[PBEsol] TiCu2Al (space group Fm-3m), +1.6% biaxial strain in the (001) plane: volume = 13.4 Å³/atom [measured: unstrained TiCu2Al (Fm-3m): volume = 13.66 Å³/atom (diffraction)]
[r2SCAN] Fr2MnCl6 (space group Fm-3m): largest spin moment on one atom = 3.007 μB
[HSE06] TiNb3C2P2 (space group P3m1): lowest optical phonon at the zone centre (negative if imaginary) = 136.1 cm⁻¹
[N12] BeOsSi (space group I4mm): static dielectric constant = 33.0